{"formula": "W2MoSi6", "sg": "No. 12", "xc": "GGA-PBEsol", "cell length a [angstrom]": 11.97, "unit-cell edge length b [angstrom]": 4.530, "c-axis length [angstrom]": 4.522, "theoretical density [g/cm3]": 8.715, "average nearest-neighbor distance [angstrom]": 2.593, "angle β between the conventional lattice vectors a and c [degrees]": 100.8}
{"formula": "TaW", "case": "(010) film, about 9 Å thick ({110} on the underlying cubic axes), with Al for the outermost Ta", "xc": "GGA-PBE", "electron work function [eV]": 4.45}
{"formula": "RbLi4La", "sg": "No. 191", "xc": "GGA-PBEsol", "remark": "without LO-TO splitting", "top zone-centre optical mode [cm⁻¹]": 309}
{"formula": "potassium aluminium molybdate (10-10) surface", "sg": "No. 164", "case": "film thickness 4.9 Å", "xc": "r2SCAN meta-GGA", "remark": "doubtful: it includes the strain energy of another functional's geometry", "γ_surf [J/m^2]": 2.16}
{"formula": "alpha-cristobalite SiO2", "sg": "P41212", "case": "(100) surface, 12.7 Å film", "xc": "optB86b-vdW", "electron affinity [eV]": 5.20, "experiment": "SiO2 (phase not stated): electron affinity = 0.9 eV"}
{"formula": "PbCd2SeTe2", "sg": "No. 8", "case": "neutral missing Te atom (site 4 of 4), 36-atom host supercell", "xc": "r2SCAN meta-GGA", "calculated maximum gap around the Fermi energy [eV]": 1.062, "calculated highest occupied to lowest unoccupied eigenvalue gap [eV]": 1.062}
{"formula": "Sc4COCl4", "case": "neutral antisite C on the Cl sublattice (site 1 of 2) in a sheet, 20-atom host supercell", "xc": "GGA-PBEsol", "remark": "doubtful", "DOS within ~0.4 eV of EF [states/eV per atom]": 0.181}
{"formula": "Ga2AlP2As", "sg": "No. 156", "case": "substitutional Sn on the As site, 1 in every 4 substituted", "xc": "PBE0", "remark": "doubtful", "total magnetization of the cell [μB]": 0.000, "largest local magnetic moment (spin contribution) [μB]": 0.000}
{"formula": "TiTaCN", "sg": "R3m", "xc": "GGA-PBEsol", "DOS within ~0.4 eV of EF [states/eV per atom]": 0.329}
{"formula": "2H-CuGaO2", "sg": "P63/mmc", "case": "(11-20) surface, 7.4 Å film", "xc": "PBE+D3(BJ)", "calculated minimum direct band gap [eV]": 0.567, "experiment": "CuGaO2 (Pna21): optical gap = 1.47 eV (at an unstated temperature, by diffuse reflectance, on a powder)"}
{"formula": "nickel disilicide", "sg": "No. 225", "xc": "MACE-MPA-0 (machine-learned potential)", "atomic volume [Å^3/atom]": 13.5, "experiment": "volume = 13.17 Å³/atom (diffraction)"}
{"formula": "ordered In0.5GaAl0.5O3", "sg": "No. 8", "case": "substitutional Co on the Ga site (site 1 of 2), 1 in every 6 substituted", "xc": "r2SCAN meta-GGA", "calculated highest occupied to lowest unoccupied eigenvalue gap [eV]": 0.861}